Computed values

formula; space group; system; theory; remark; computed min. direct gap [eV]; measured
GaInO3; R3c; -; PBE; -; 1.852; GaInO3 (β-Ga2O3 type, C2/m): band gap = 3.3 eV (approximate)
CaSrTi2O6; P4/mmm; -; HSE06; -; 3.534; -
CsCl-type RbI; Pm-3m; +2% biaxial strain in the (001) plane, other dimensions held; HSE06@PBE; -; 4.538; unstrained RbI (Fm-3m): band gap = 6.2 eV (at an uncertain temperature)
SnSSe; P-3m1; -1.6% biaxial strain in the (0001) plane; PBE0@PBE; -; 2.521; -
Ruddlesden–Popper Li2SrNb2O7; Cmcm; +1.5% biaxial strain in the (001) plane; optB88-vdW; -; 1.804; -
WZ AlAs; -; -; GW (G0W0@PBEsol); -; 2.524; AlAs (zincblende, F-43m): smallest direct gap = 2.95 eV (300 K)
SiGe; Imm2; -; HSE06; -; 1.058; -
PbTiO3; R3m; -; GW (G0W0@LDA); -; 3.691; -
ZrPtSe4; P2/m; +3.38% shear strain between [001] and [010]; rVV10; doubtful: the gap is so narrow that the bands may be crossed or inverted; 0.510; -
Mo4S3Se2Te3; Pm; -; GLLB-SC; -; 1.233; -
BiSbS3; Cm; -; LDA; -; 0.472; -
CsRb3Se6; Cm; -4.5% biaxial strain in the (001) plane; HSE06@PBE; -; 1.354; -
Cd2SeTe; P3m1; -3% uniaxial strain along [1-100]; HSE06; -; 0.677; -
Pb2ScNbO6; P4/mmm; -; PBEsol; -; 1.386; Pb2ScNbO6 (alloy, Pm-3m): band gap = 3.2 eV (optical absorption edge)
K3GaSe3; P21/c; -; HSE06; -; 3.139; -
CsCl-type RbCl; -; +2.4% uniaxial strain along [110]; GW (G0W0@LDA); -; 7.800; unstrained RbCl (Fm-3m): band gap = 8.3 eV
InGa3Al2N6; Pm; -; PBEsol; -; 1.447; -
PbSe; -; sheet, +1% uniaxial strain in its plane, at right angles to a shortest lattice vector; HSE06; -; 1.687; -
Sn7Si; P3m1; +0.75% biaxial strain in the (0001) plane; PBE0; doubtful; 0.334; -
HfSi3O8; C2/m; on the lattice of GeSi3O8; LDA; -; 3.481; -
MgF2; Pa-3; -; PBE; -; 7.417; MgF2 (P42/mnm): optical gap = 11.8 eV (single crystal)
Al4P3As; I-42m; -; PBE0; -; 2.914; -
TiO2; Fd-3m; -1.5% biaxial strain in the (001) plane; GFN1-xTB (tight binding); -; 3.165; unstrained TiO2 (anatase, I41/amd): smallest direct gap = 3.98 eV (experiment quoted from earlier work)
MgAg2SiS4; I-4; -; LAK; -; 2.841; -